Computed values

## InBr2Cl (space group Cm)
HSE results
theoretical E_g (direct): 3.90 eV
theoretical band gap including spin-orbit coupling: 3.75 eV
theoretical SOC-corrected minimum direct gap: 3.75 eV

## Ag4SeS (space group I4_1md)
r2SCAN+rVV10 results
theoretical E_g (direct): 0.30 eV

## Ac2ZrP2N6 (space group R-3m)
HSE results
theoretical E_g (direct): 3.08 eV
theoretical band gap including spin-orbit coupling: 2.61 eV
theoretical SOC-corrected minimum direct gap: 3.00 eV

## LuTa3O9 (space group Pnma)
HSE results
theoretical E_g (direct): 4.29 eV
theoretical band gap including spin-orbit coupling: 4.26 eV
theoretical SOC-corrected minimum direct gap: 4.26 eV

## ZnMn2(PO4)2·H2O (space group P2_1/c)
HSE results
theoretical E_g (direct): 4.79 eV

## Sr2Sc2O5 (space group P4/mmm)
HSE results
theoretical E_g (direct): 3.50 eV
theoretical band gap including spin-orbit coupling: 3.50 eV

## C14H14ClNO6 (space group P-1)
HSE results
theoretical E_g (direct): 3.82 eV
theoretical band gap including spin-orbit coupling: 3.79 eV

## C2HCuN4O2 (space group P2_12_12_1)
HSE results
theoretical E_g (direct): 2.01 eV
theoretical band gap including spin-orbit coupling: 1.89 eV

## Rb2H2Te (space group C2/c)
HSE results
theoretical E_g (direct): 4.10 eV
theoretical band gap including spin-orbit coupling: 3.84 eV
theoretical SOC-corrected minimum direct gap: 3.90 eV

## NaLiScCl5 (space group C2/c)
HSE results
theoretical E_g (direct): 5.26 eV
theoretical band gap including spin-orbit coupling: 5.25 eV

## CaFeO2Cl (space group C2/m)
HSE results
theoretical E_g (direct): 3.76 eV

## BaAuSeF (space group Cmme)
HSE results
theoretical E_g (direct): 2.40 eV
theoretical band gap including spin-orbit coupling: 2.22 eV
theoretical SOC-corrected minimum direct gap: 2.24 eV

## Sr2VO4 (space group Pna21)
HSE results
theoretical E_g (direct): 2.73 eV
measured: Sr2VO4 (I4/mmm): band gap = 0.2 eV (film, optical conductivity)

## SrMnAsF (space group P4/nmm)
HSE results
theoretical E_g (direct): 1.88 eV

## FrRb3Na2Bi2 (space group P3m1)
HSE results
theoretical E_g (direct): 0.33 eV
theoretical band gap including spin-orbit coupling: 0.00 eV

## C12H8CdI2N4O (space group P2_1)
HSE results
theoretical E_g (direct): 2.91 eV
theoretical band gap including spin-orbit coupling: 2.63 eV
theoretical SOC-corrected minimum direct gap: 2.67 eV

## Mg(NO3)2 (space group P-3m1)
r2SCAN+rVV10 results
theoretical E_g (direct): 2.45 eV

## RaSiAs2 (space group I-42d)
HSE results
theoretical E_g (direct): 1.19 eV
theoretical band gap including spin-orbit coupling: 1.17 eV
theoretical SOC-corrected minimum direct gap: 1.17 eV

## LiMn3F7 (space group Cmcm)
HSE results
theoretical E_g (direct): 5.07 eV

## SrPd3Hf4O12 (space group Im-3)
HSE results
theoretical E_g (direct): 2.98 eV
theoretical band gap including spin-orbit coupling: 2.98 eV
theoretical SOC-corrected minimum direct gap: 2.98 eV

## Rb2UO2Se2 (space group C2/m)
HSE results
theoretical E_g (direct): 2.36 eV
theoretical band gap including spin-orbit coupling: 1.97 eV
theoretical SOC-corrected minimum direct gap: 2.01 eV

## LaBi3Cr4O12 (space group Pm)
HSE results
theoretical E_g (direct): 3.76 eV
theoretical band gap including spin-orbit coupling: 3.25 eV

## Li2BaPtCl8 (space group P-1)
HSE results
theoretical E_g (direct): 2.69 eV
theoretical band gap including spin-orbit coupling: 2.74 eV
theoretical SOC-corrected minimum direct gap: 2.74 eV

## CaZn2Cl6 (space group C2/m)
HSE results
theoretical E_g (direct): 5.65 eV
theoretical band gap including spin-orbit coupling: 5.58 eV